DFT results

Compound	Symmetry	Case	experiment	Functional	Result
Ca3TaN3	Cmcm	-	-	DFT (r2SCAN)	enthalpy of formation -1.25 eV/atom
B4AsP3	P-43m, #215	-	-	hybrid DFT (HSE06)	calculated electronic band gap 1.92 eV
Al2ZnAuY	I4mm, #107	-	-	DFT (r2SCAN)	out-of-plane (c-axis) ρλ product 14.40 10⁻¹⁶ Ω m²
hexagonal GaP	-	at 0.5 GPa	GaP (wurtzite, P63mc): band gap = 2.13 eV (nanostructure, 4 K)	GW (G0W0@PBE)	calculated electronic band gap 2.04 eV